First-principles data

rocksalt thorium mononitride; r²SCAN+D4; lattice constant a 5.157 Å [experiment: a = 5.16 Å]
LaRh [Cmcm]; BLYP; energy of formation -0.9 eV per atom [experiment: formation enthalpy -113 kJ/mol (298 K, high temperature calorimetry)]
hypodiboric acid (H4B2O4) [P2_1/c]; rev-vdW-DF2; lattice constant a 7.308 Å; lattice constant b 7.636 Å; lattice constant c 6.996 Å; cell angle β 115.51 degrees
BiCdO2Cl [P21/m]; r²SCAN+D3; lattice constant a 6.048 Å; lattice constant b 4.135 Å; lattice constant c 7.589 Å; cell angle β 101.52 degrees [experiment: a = 7.588, b = 4.14, c = 6.059 Å (293 K, powder X-ray diffraction, on the paper's own axes)]
barium chromate (BaCrO4) [Pnma]; PBE0; lattice constant a 9.079 Å; lattice constant b 5.601 Å; lattice constant c 7.350 Å [experiment: a = 9.117, b = 5.526, c = 7.335 Å (powder X-ray diffraction at ambient conditions, on the paper's own axes)]
uranium trisilicide (USi3) [Pm-3m]; B3LYP; energy of formation -0.2 eV per atom [experiment: formation enthalpy -31.6 kcal/mol, or -0.343 eV/atom (298 K)]
SrCu2O2 [I41/amd]; RPBE; lattice constant a 5.669 Å; lattice constant c 9.866 Å [experiment: a = 5.469, c = 9.826 Å (powder)]
Zn2In2S5 [R3m]; vdW-DF-cx; lattice constant a 3.862 Å; lattice constant c 45.523 Å [experiment: a = 3.85, c = 46.27 Å (IIIa, 300 K)]
nickel tantalate (NiTa2O6) [P4_2/mnm]; AM05; spin moment of Ni 1.50 μB [experiment: ordered moment 1.6 μB (for Ni, 1.5 K, neutron powder diffraction)]
CsSmCdSe3 [Cmcm], on the r2SCAN+rVV10 structure; DD-RSH-CAM (remark: 4f levels left out); calculated least direct gap 3.71 eV [experiment: band gap 2.45 eV (single crystal, (001) face)]
Ta3N5 [Cmcm]; PBE+D3 (remark: the highest of several in any direction); LO phonon at Γ 937 cm⁻¹
hexagonal perovskite Ba5Nb4O15; r2SCAN meta-GGA (remark: of the electrons alone, at long wavelengths); refractive index 2.15; birefringence 0.131
cubic rubidium calcium fluoride; r²SCAN+D3; calculated band gap 7.5 eV [experiment: band gap 10.8 eV (perovskite, impurity luminescence excitation spectrum)]
vacancy-ordered double perovskite rubidium hexabromotellurate [Fm-3m], r2SCAN+rVV10 optimized structure; PBE0; calculated least direct gap 3.39 eV
cubic vanadium monoxide; PBE0 (remark: in its own antiferromagnetic order); net moment 0.0 μB per atom
triclinic copper(II) tungstate [P-1]; LAK; volume 12 Å³ per atom [experiment: volume 11.02 Å³/atom (diffraction)]
rocksalt yttrium monosulfide [Fm-3m]; r2SCAN meta-GGA; volume 21 Å³ per atom [experiment: volume 20.65 Å³/atom (diffraction)]
Re2C [P6_3/mmc]; HSE06+D3; elastic constant C33 1130 GPa; elastic constant C44 313 GPa; elastic constant C66 304 GPa
K3Ta2AsSe11 [Cc]; r²SCANh; energy of formation -0.9 eV per atom
molybdenum (Mo); OFR2; lattice constant a 3.137 Å [experiment: a = 3.147 Å (bcc, 298 K)]
zinc(II) selenide (ZnSe); HSE06+D3 (remark: without LO-TO splitting); top optical phonon 218 cm⁻¹ [experiment: highest zone-centre phonon 205 cm⁻¹ (zinc blende, powder, 300 K, Raman scattering)]
C14 ScMn2; RPBE; volume 15 Å³ per atom
C15 ZrZn2 [Fd-3m]; revPBE; spin moment of Zr 0.58 μB
B1 potassium fluoride; optB86b-vdW; elastic constant C33 75.9 GPa; elastic constant C44 12.5 GPa; elastic constant C66 12.5 GPa [experiment: C44 12.5 GPa (single crystal, 300 K)]